First-principles data

BN (#42) by LDA => formation energy -1.55 eV/atom; vs measured: BN (phase not stated): formation enthalpy = -60.7 kcal/mol, or -1.32 eV/atom (powder, 298 K, combustion calorimetry)
Ga5Al5C6N2 (P3m1) by PBEsol => formation energy -0.07 eV/atom
HfMgO3 (#99) by SCAN => formation energy -3.20 eV/atom
SrCaZrTiO6 (Pmm2) by PBEsol => formation energy -3.28 eV/atom
Al2GaB3N6 (#38) by PET-OMAD-S+D3(BJ) (machine-learned potential) => formation energy -0.77 eV/atom
Cu3Fe3Se4 (#8) by PBE (remark: doubtful: it includes the strain energy of another functional's geometry) => formation energy 0.02 eV/atom
ordered HgS0.25Se0.25Te0.5 (#123) by SevenNet-l3i5 (machine-learned potential) => formation energy 0.01 eV/atom
aurostibite (AuSb2) by PBE => formation energy -0.08 eV/atom; vs measured: formation enthalpy = -19.5 kJ/mol (298 K)
A15 SnNb3 by r2SCAN => formation energy -0.22 eV/atom; vs measured: NbSn0.3333 (alloy, Pm-3n): formation enthalpy = -21.59 kJ/mol (298 K, Knudsen effusion mass spectrometry at high temperature)
SnGeO3 (#155) by PBE+D3 (remark: doubtful: it includes the strain energy of another functional's geometry) => formation energy -1.25 eV/atom
Zr2Mo2Si3Ge (Pm) by r²SCAN+SOC (remark: doubtful: it includes the strain energy of another functional's geometry) => formation energy -0.29 eV/atom
NbTiS3Se (#156) by r2SCAN (remark: doubtful: it includes the strain energy of another functional's geometry) => formation energy -1.19 eV/atom
ordered Hf0.5Zr0.5O2 (#65) by r2SCAN => formation energy -3.81 eV/atom
CoFe2Pd (#187) by PBE => formation energy 0.10 eV/atom
Mg6S5Se (#156) by PBEsol => formation energy -1.38 eV/atom
ordered CuBr0.5I0.5 (#160) by PET-OMat-S (machine-learned potential) => formation energy -0.29 eV/atom
H3AlSe3 (#19) by LAK (remark: doubtful: it includes the strain energy of another functional's geometry) => formation energy -0.26 eV/atom
HgLi (#166) by PET-MAD-S 1.6 (machine-learned potential) => formation energy -0.26 eV/atom; vs measured: HgLi (Pm-3m): formation enthalpy = -87 kJ/mol (291 K, thermochemical data quoted from Bichowsky and Rossini)
MoNbV2O8 (#65) by PBE (remark: doubtful: it includes the strain energy of another functional's geometry) => formation energy -2.26 eV/atom
In8AgAu (#21) by rSCAN (remark: doubtful: it includes the strain energy of another functional's geometry) => formation energy -0.07 eV/atom
B2AsPO8 (#82) by PBEsol => formation energy -2.03 eV/atom
ordered Mg0.125Cd0.375Zn0.5O (#156) by PBEsol => formation energy -1.43 eV/atom
Hf2Si2SeS (P4mm) by SCAN => formation energy -1.14 eV/atom
AlTa3C2 (#194) by WC (remark: doubtful: it includes the strain energy of another functional's geometry) => formation energy -0.64 eV/atom
ordered ReS0.5Te1.5 (#164) by LDA => formation energy 0.04 eV/atom
Sn2SiGeS4Se4 (C2) by SCAN => formation energy -0.43 eV/atom
HgB2CGe (#31) by PET-OMat-S (machine-learned potential) => formation energy 0.52 eV/atom
SnCdMg2S4 (#25) by vdW-DF => formation energy -0.84 eV/atom
Pt2Si (#194) by MACE-MPA-0 (machine-learned potential) (remark: doubtful: it relaxed to a cell whose proportions differ from the given one's by over 8%) => formation energy -0.44 eV/atom; vs measured: Pt2Si (I4/mmm): formation enthalpy = -213.4 kJ/mol
Sc6Se2Te7 (#12) by r²SCAN+D3(BJ) => formation energy -1.51 eV/atom
Zr2VN3 (#164) by PET-OMAD-S (machine-learned potential) => formation energy -1.64 eV/atom
alpha-cristobalite SiO2 by RPBE (remark: doubtful: it includes the strain energy of another functional's geometry) => formation energy -2.66 eV/atom; vs measured: formation enthalpy = -909.5 kJ/mol (α-cristobalite, 298 K)